Simulation summary

Ga5Dy3O12 garnet by PBEsol (remark: 4f levels left out) → theoretical VBM–CBM gap 3.5 eV
monoclinic SmNaP2S6 (P21/c, monoclinic) by PBE0 → V/N 23 Å3/atom [experiment: volume = 21.80 Å³/atom (diffraction)]
orthorhombic Cu3Bi6S10I (Pnma, orthorhombic) by vdW-DF-cx → unit-cell parameter a 17.313 angstrom, b 3.970 angstrom, lattice parameter c 27.140 angstrom [experiment: a = 17.476, b = 4.008, c = 27.391 Å (296 K, diffraction, on the paper's own axes)]
orthorhombic Cr2MgO4 (Cmcm, orthorhombic) by B3LYP → spin contribution to the Cr magnetic moment 2.40 μ_B [experiment: Cr2MgO4 (I41/amd): ordered moment = 2.08 μB (for Cr, neutron diffraction)]
Cr3Si-type Mo3Si by BEEF-vdW → elastic stiffness coefficient c33 466 GPa, elastic stiffness coefficient c44 112 GPa, elastic stiffness coefficient c66 112 GPa [experiment: C44 = 130 GPa (single crystal, nanoindentation)]
RbH2PO4 (I-42d) by PBE0 → V/N 13 Å3/atom [experiment: RbH2PO4 (Fdd2): volume = 13.04 Å³/atom (diffraction)]
A15 V3Si by PBE → G_iso 50.3 GPa, E (polycrystalline average) 139 GPa, ν_iso 0.382, elastic stiffness coefficient c11 239 GPa, elastic stiffness coefficient c12 175 GPa, elastic stiffness coefficient c13 175 GPa [experiment: Young's modulus = 213 GPa (ultrasonic), Poisson's ratio = 0.298, C11 = 287.3 GPa (A15, single crystal, 298 K), C12 = 151 GPa (A15, single crystal, 77 K)]
InTe (Fm-3m) by HSE06 (remark: the same as its TO mode, since it is a metal in this method) → zone-center LO phonon frequency 79.3 1/cm
Al2MgO4 spinel (Fd-3m, cubic), geometry optimized with r2SCAN by LC-ωPBE → theoretical minimum vertical gap between the valence and conduction bands 12.85 eV
rock-salt LaN (Fm-3m) by r2SCAN+D3 → V/N 18 Å3/atom [experiment: volume = 18.30 Å³/atom (diffraction)]
Co2MnGe (Fm-3m) by BLYP → V/N 12 Å3/atom
rock-salt NaBr (Fm-3m) by rVV10 → unit-cell parameter a 5.947 angstrom [experiment: a = 5.95 Å (rock salt, X-ray diffraction)]
K3YF6 (P21/c) by BEEF-vdW → E_form -3.5 eV atom⁻¹
tetragonal IrEuGe3 (I4mm, tetragonal) by r2SCAN → E_form -0.6 eV atom⁻¹
C15 Cr2Zr (Fd-3m, cubic) by optB86b-vdW → elastic stiffness coefficient c33 254 GPa, elastic stiffness coefficient c44 56.0 GPa, elastic stiffness coefficient c66 56.0 GPa
rhombohedral Bi2Te3 (R-3m) by optB88-vdW → E_form -0.2 eV atom⁻¹ [experiment: formation enthalpy = -79 kJ/mol (trigonal)]